Calculations on Ca8 Ir2 Sr1 (#12) with DFT-r2SCAN yield a number of electrons outside the atoms per formula unit of 0.49.

Calculations on perovskite BaZrS3 (Pnma) with r2SCAN+SOC (remark: The undoped crystal's own electrons and holes change the coefficient by 10 μV/K or more up to 10¹⁸ per cm³ at 900 K, and the second set's often at heavier doping and lower temperature too. Those values hang on the gap, and on giving electrons and holes the same relaxation time. r2SCAN usually makes a gap too narrow. HSE06 gives these bands a gap of 1.75 eV) yield a thermopower S (undoped, T = 600 K) of -814 uV/K.

Calculations on Ba2 Ir1 O6 Pd1 (#87) with DFT-r2SCAN yield an absolute value of the nuclear quadrupole coupling constant of iridium of 380 MHz and a frequency of the uppermost Ir NQR line of 190 MHz.

With r2SCAN+rVV10 with HSE06 band edges, we obtain for substitutional lanthanum on the barium site (LaBa) in Ba1 H1 I1 O1 (#62) (growth conditions most conducive to defect formation) (remark: further charges may be stable) a formation energy (charge +1, Fermi level at VBM) of -1.50 eV.

With G0W0 from r2SCAN, we obtain for Cu2 Ge1 Se4 Zn1 (#82) (structure from r2SCAN relaxation) a calculated band-gap energy of 0.91 eV. As measured, it has a band gap of 1.38 eV (powder, diffuse reflectance).

Calculations on MnGaF5 (C2/c) with r2SCAN+SOC yield a MAE density of 0.0063 MJ/m³ and a magnetocrystalline energy of 0.0035 meV per magnetic atom.

With DFT-r2SCAN, we obtain for ScPt2Cu (P4/mmm) a Vzz at the Pt nucleus of 20.2 ×10²¹ V/m² and a Pt-site field-gradient asymmetry parameter of 0.63.

Calculations on Co1 Cu1 Pt1 S4 (#74) with HSE06+SOC yield a thermopower S (undoped, T = 600 K) of -583 uV/K and a thermopower S (undoped, T = 900 K) of -391 uV/K.

Calculations on ScFe6Ge4 (R-3m) with r2SCAN+SOC yield a MAE density of -0.46 MJ/m³ and a magnetocrystalline energy of -0.071 meV per magnetic atom.

With DFT-HSE06, we obtain for Ca3 Ce2 N6 Pa1 (#12) a calculated band-gap energy of 0.63 eV.

Calculations on Hf2 Pt2 Sn1 (#127) with DFT-r2SCAN yield a Vzz at the Hf nucleus of 25.8 ×10²¹ V/m², a Hf-site field-gradient asymmetry parameter of 0.44, an absolute value of the nuclear quadrupole coupling constant of hafnium of 2101 MHz, a frequency of the uppermost Hf NQR line of 441 MHz, a Vzz at the Pt nucleus of -17.3 ×10²¹ V/m² and a Pt-site field-gradient asymmetry parameter of 0.53.

With r2SCAN with HSE06 band edges, we obtain for substitutional antimony on the germanium site (SbGe) in Ba2 Ge1 O4 (#14) (growth conditions most conducive to defect formation) a formation energy (charge +1, Fermi level at VBM) of -2.11 eV, a formation energy (charge 0, Fermi level at VBM) of 1.46 eV, a formation energy (charge -1, Fermi level at VBM) of 4.79 eV, a formation energy (charge -2, Fermi level at VBM) of 9.97 eV and a formation energy (charge -3, Fermi level at VBM) of 15.36 eV.